First-principles data

DFT (PBEsol) run on PbSi₆CGe₆ (Cm), (001) in-plane biaxial strain of -0.5% finished: atomic volume = 20.2 Å3/atom
MACE-MPA-0 (machine-learned potential) run on PbHfS₃ (R3̄) finished: atomic volume = 25.2 Å3/atom; vs measured: PbHfS3 (Pnma): volume = 23.40 Å³/atom (diffraction)